First-principles data

1. monoclinic ThIn₂Br₆ (space group C2/c, No. 15): r2SCAN+rVV10 density 5.49 g/cm³, energy above competing phases -2 meV/atom, cohesive energy 3.71 eV/atom
2. tetragonal Pd₂TmSi₂ (space group I4/mmm, No. 139): GGA-PBE density 8.59 g/cm³, energy above competing phases -79 meV/atom, states at Fermi level 0.46 per eV per atom
3. Mn4Pd9O26 (space group P2/m): r2SCAN+U formation energy -0.90 eV/atom
4. CuHCl2F (space group Pnma): r²SCAN density 2.84 g/cm³, energy above competing phases 60 meV/atom, cohesive energy 2.99 eV/atom
5. B1 calcium sulfide: r2SCAN+rVV10 magnetic moment 0.00 μB/atom
6. Ba8Mn13Pt3O40 (space group P2/m): r2SCAN+U formation energy -2.09 eV/atom
7. trigonal CdHgS₂ (space group P3m1, No. 156): HSE calculated least direct gap 1.18 eV
8. orthorhombic copper antimony disulfide (CuSbS₂) (space group Pnma, No. 62): HSE06+D3 volume 19.7 Å³/atom [experimental value: volume = 20.70 Å³/atom (diffraction)]
9. BeInAlS4 (space group Pnma): r²SCAN magnetic moment 0.00 μB/atom
10. BiF3 (space group Pnma): HSE calculated band gap 6.16 eV
11. monoclinic TlCsO₂ (space group C2/c, No. 15): HSE06+D3 calculated band gap 2.25 eV
12. BaLaNiO4 (space group I4mm): r2SCAN+rVV10 formation energy -2.65 eV/atom
13. rhombohedral Lu₃O₄Cl (space group R-3m, No. 166): r²SCAN formation energy -3.59 eV/atom
14. K6Fe2O5 (space group Cm): r²SCAN spin polarisation of a current along its best direction 0.0 %, largest altermagnetic splitting 0.00 eV, mean altermagnetic splitting 0.000 eV
15. tetragonal Ru₂TaZrSb₂ (space group I-42d, No. 122): GGA-PBE density 9.70 g/cm³, energy above competing phases 8 meV/atom, cohesive energy 5.99 eV/atom, states at Fermi level 1.09 per eV per atom
16. cubic Au₂Y (space group Fd-3m, No. 227): GGA-PBE volume 21.4 Å³/atom
17. rhombohedral RhFe₂Ba₃O₉ (space group R-3m, No. 166): r2SCANh volume 13.3 Å³/atom
18. orthorhombic ZrLa₂S₅ (space group Pbam, No. 55): r²SCAN volume 23.0 Å³/atom [experimental value: ZrLa2S5 (Pnma): volume = 21.71 Å³/atom (100 K, diffraction)]
19. CsGaS2 (space group C2): r²SCAN density 3.98 g/cm³, energy above competing phases 63 meV/atom, cohesive energy 3.56 eV/atom
20. cubic Rh₃Sr₄ (space group I-43d, No. 220): r²SCAN volume 26.9 Å³/atom
21. tetragonal zirconium silicon sulfide (ZrSiS) (space group P4/nmm, No. 129): r²SCAN magnetic moment 0.00 μB/atom
22. monoclinic FeCoK₂Te₃ (space group Cm, No. 8): r²SCAN density 4.44 g/cm³, energy above competing phases 106 meV/atom, cohesive energy 3.13 eV/atom
23. cubic manganese ditelluride (MnTe₂) (space group Fd-3m, No. 227): GGA-PBE density 6.34 g/cm³, energy above competing phases -44 meV/atom, cohesive energy 3.11 eV/atom, states at Fermi level 0.38 per eV per atom [experimental value: MnTe2 (Pa-3): density = 6.15 g/cm³ (from lattice constant)]
24. cubic BiTh₂Te (space group Fm-3m, No. 225): r²SCAN bulk modulus 83 GPa